| Formula | Space group | Case | Theory | Remark | Result | experiment |
|---|---|---|---|---|---|---|
| (11-20) ZnWN2 surface | No. 194 | 4.3 Å thick film | HSE06 hybrid DFT | - | electron affinity (EA) 3.71 eV | - |
| ordered Sr1.5Ca0.5PtCuAl4 | No. 8 | - | DFT (PBEsol) | - | DOS near E_F (about ±0.4 eV) 0.430 states/eV per atom; enthalpy of mixing ΔH_mix from the Amm2 end members Sr2PtCuAl4 and Ca2PtCuAl4 6.174 meV per atom | - |
| Cs2IrOCl5 | Cmcm | (001) surface, 17.3 Å film | HSE06 hybrid DFT | - | E_surf 0.07 J/m2 | - |
| PdAl | P213 | Ge substituting for Al, 1 in 16 | r²SCAN+SOC | - | DOS near E_F (about ±0.4 eV) 0.207 states/eV per atom | - |
| (110) BaGaTaO5 surface | No. 15 | 10.7 Å thick film | r²SCAN+D3(BJ) | doubtful: it includes the strain energy of another functional's geometry | E_surf 0.84 J/m2 | - |
| ordered UNI0.5Cl0.5 | No. 99 | - | DFT (PBEsol) | - | mean atomic volume 20.5 Å3/atom | - |
| MgHgTe2 | Pmn21 | (100) surface, 9.2 Å film | HISS+SOC | - | ionization energy 5.90 eV | - |
| ordered AgGaS0.5Te1.5 | No. 5 | neutral Ag monovacancy (V_{Ag}), vs. pure elements, 32 atoms/cell | r2SCAN meta-GGA | - | formation energy E_f 0.79 eV | - |
| ZrGe2 | No. 180 | - | DFT (PBEsol) | - | computed bandgap energy 0.00 eV | ZrGe2 (oC12 (ZrSi2), Cmcm): band gap = 0 eV (a metal, no gap) |
| ScCrO4 | No. 63 | Mn incorporated on the Cr sublattice (Mn_{Cr}), 1 of 6 replaced | DFT (PBEsol) | - | DOS near E_F (about ±0.4 eV) 0.382 states/eV per atom; spin polarisation of the electronic states near the Fermi level 88.51 %; cell spin magnetic moment 7 Bohr magnetons; maximum local spin moment 1.475 Bohr magnetons | - |
| (110) Ag2PdCoF6 surface | No. 2 | 9.6 Å thick film | HSEsol | - | electron affinity (EA) 5.65 eV | - |
| FeAl | No. 221 | Cu incorporated on the Al sublattice (Cu_{Al}), 1 of 16 replaced | EV93 | doubtful | cell spin magnetic moment 10.94 Bohr magnetons | - |
| (10-10) MgPd3Cu2 surface | No. 164 | 14.7 Å thick film | DFT-LDA | - | computed bandgap energy 0.00 eV | - |
| MoSTe | No. 59 | sheet, 1 layer thick | HSE06+D3 | - | cleavage energy 0.33 J/m2 | - |
| MgSc2Pd4Sn | No. 166 | - | WC | doubtful: it includes the strain energy of another functional's geometry | formation energy per atom -0.89 eV atom⁻¹ | - |
| (101) HfTi2Al4 surface | No. 139 | 12.4 Å thick film | DFT (PBEsol) | - | E_surf 1.90 J/m2 | - |
| post-perovskite CaSnO3 | - | - | DFT (PBEsol) | - | mean atomic volume 12.1 Å3/atom | CaSnO3 (Pm-3m): volume = 10.97 Å³/atom (diffraction) |
| (100) Sn2HgBi2 surface | No. 2 | 13.2 Å thick film | HSE06 hybrid DFT | - | computed bandgap energy 0.00 eV | - |
| γ-Nb4N3 | No. 139 | Pb incorporated on the Nb sublattice (Pb_{Nb}) (5-fold site), 25% Pb substitution | PBEsol+DMFT | - | largest screened d-shell local moment in the paramagnetic phase 0.157 Bohr magnetons; highest instantaneous on-site magnetic moment of the d electrons 1.644 Bohr magnetons | - |
| (100) Pt6Ni5Al surface | No. 12 | 6.5 Å thick film | BEEF-vdW | - | work function φ 5.38 eV | - |
| ordered Hf0.2Zr0.8Se2 | No. 12 | sheet, 2L | rVV10 | doubtful | CBM effective mass 0.40 mₑ | - |
| (001) V6Mo2Mn surface | No. 12 | 6.3 Å thick film | HSE06 hybrid DFT | - | DOS near E_F (about ±0.2 eV) 0.521 states/eV per atom | - |
| (11-20) ordered Ga1.5Al0.5NP surface | No. 160 | 3.5 Å thick film | DFT (PBEsol) | - | ionization energy 5.80 eV | - |
| (100) Cu3Ge surface | No. 139 | 7.3 Å thick film | DFT-LDA | - | DOS near E_F (about ±0.2 eV) 0.361 states/eV per atom | - |